{"formula": "ordered Rb0.5Na0.5HO", "sg": "Pm", "xc": "RPBE", "volume [Å³/atom]": 18.9}
{"formula": "zinc-blende aluminum monophosphide", "sg": "F-43m", "xc": "MACE-MPA-0 (machine-learned potential)", "volume [Å³/atom]": 20.7}
{"formula": "ordered ThNBr0.5Cl0.5", "sg": "P2_1/m", "case": "2 + 2 superlattice", "xc": "DFT-r2SCAN", "volume [Å³/atom]": 20.6}
{"formula": "RbAgY2F8", "sg": "P2_1/m", "case": "2 + 2 superlattice", "xc": "DFT (LDA)", "volume [Å³/atom]": 14.7}
{"formula": "SiS2-type beryllium dibromide", "xc": "r²SCAN+rVV10", "volume [Å³/atom]": 26.1, "experiment": "volume = 26.77 Å³/atom (diffraction)"}
{"formula": "HfTaZr2Nb2N6", "sg": "P3m1", "case": "1 + 1 superlattice", "xc": "PET-OMat-S (machine-learned potential)", "volume [Å³/atom]": 11.5}
{"formula": "Sn4TeSSe2", "sg": "P4/mmm", "case": "2 + 2 superlattice", "xc": "SevenNet-l3i5 (machine-learned potential)", "volume [Å³/atom]": 28.3}
{"formula": "Ga2AlAs2Sb", "sg": "Imm2", "xc": "PET-OMat-S (machine-learned potential)", "volume [Å³/atom]": 25.8}
{"formula": "ordered K2AgAs0.5P0.5", "sg": "C2/m", "case": "2 + 2 superlattice", "xc": "DFT-r2SCAN", "volume [Å³/atom]": 28.9}
{"formula": "BaSrMoWO6", "sg": "P4/mmm", "case": "2 + 2 superlattice", "xc": "PET-OMat-S (machine-learned potential)", "volume [Å³/atom]": 14.0}
{"formula": "2H-copper(I) gallium oxide", "sg": "P6_3/mmc", "xc": "SevenNet-l3i5 (machine-learned potential)", "volume [Å³/atom]": 11.4, "experiment": "CuGaO2 (R-3m): volume = 11.32 Å³/atom (diffraction)"}
{"formula": "LaScTaNbO8", "sg": "Cm", "case": "1 + 1 superlattice", "xc": "DFT-PBEsol", "volume [Å³/atom]": 13.3}
{"formula": "ordered In0.5Ga0.5P0.5As0.5", "sg": "P3m1", "xc": "GFN1-xTB (tight binding)", "volume [Å³/atom]": 24.6}
{"formula": "Ti2Mo2CN", "sg": "Imm2", "xc": "PET-OMAD-S (machine-learned potential)", "volume [Å³/atom]": 12.2}
{"formula": "cubic barium metastannate", "sg": "Pm-3m", "xc": "DFT-PBEsol", "volume [Å³/atom]": 14.1, "experiment": "volume = 13.87 Å³/atom (diffraction)"}
{"formula": "InGa3As2SbP", "sg": "Pm", "case": "2 + 2 superlattice", "xc": "DFT-PBEsol", "volume [Å³/atom]": 24.8}
{"formula": "Nb2TiMoN4", "sg": "P-3m1", "case": "2 + 2 superlattice", "xc": "DFT-PBE", "volume [Å³/atom]": 10.4}
{"formula": "Fe2PdNi", "sg": "P4/mmm", "xc": "EAM (force field)", "volume [Å³/atom]": 12.5}
{"formula": "ordered Hf0.5Zr0.5SSe0.5Te0.5", "sg": "Cm", "case": "1 + 1 superlattice", "xc": "rev-vdW-DF2", "volume [Å³/atom]": 25.0}
{"formula": "CoNiGeSi", "sg": "Pm", "xc": "DFT-PBEsol", "volume [Å³/atom]": 12.2}
{"formula": "ZrN", "sg": "P63/mmc", "xc": "PET-OMat-S (machine-learned potential)", "volume [Å³/atom]": 12.1, "experiment": "ZrN (Fm-3m): volume = 11.99 Å³/atom (diffraction)"}
{"formula": "wolfram", "sg": "Im-3m", "xc": "r²SCAN+D3(BJ)-ATM", "volume [Å³/atom]": 15.8, "experiment": "volume = 15.85 Å³/atom (diffraction)"}
{"formula": "ordered Mg0.25Cd0.75Se0.5S0.5", "sg": "P-42m", "case": "2 + 2 superlattice", "xc": "DFT-PBE", "volume [Å³/atom]": 27.1}
{"formula": "ordered Al0.5Ga0.5N", "sg": "Pmn2_1", "case": "2 + 2 superlattice", "xc": "MACE-MPA-0 (machine-learned potential)", "volume [Å³/atom]": 11.2}
{"formula": "In2GaAlP4", "sg": "Pmm2", "xc": "GFN1-xTB (tight binding)", "volume [Å³/atom]": 23.8}
{"formula": "ordered Zr0.5Ti0.5Ge", "sg": "Amm2", "xc": "PET-MAD-S 1.6 (machine-learned potential)", "volume [Å³/atom]": 17.5}
{"formula": "PtPdTe2SeS", "sg": "Pm", "case": "2 + 2 superlattice", "xc": "optB88-vdW", "volume [Å³/atom]": 22.8}
{"formula": "PbZrO3", "sg": "P4mm", "xc": "DFT-PBEsol", "volume [Å³/atom]": 14.4, "experiment": "PbZrO3 (Pbam): volume = 14.27 Å³/atom (100 K, diffraction)"}
{"formula": "cubic strontium titanium trioxide", "sg": "Pm-3m", "xc": "PET-OMAD-S (machine-learned potential)", "volume [Å³/atom]": 11.8, "experiment": "volume = 11.91 Å³/atom (diffraction)"}
{"formula": "MnFe6Co", "sg": "Amm2", "xc": "MEAM (force field)", "volume [Å³/atom]": 11.7}
{"formula": "MoReS2Te2", "sg": "Cm", "xc": "rev-vdW-DF2", "volume [Å³/atom]": 21.4}
{"formula": "hcp zirconium", "xc": "PET-MAD-S 1.6 (machine-learned potential)", "volume [Å³/atom]": 23.6, "experiment": "volume = 23.28 Å³/atom (diffraction)"}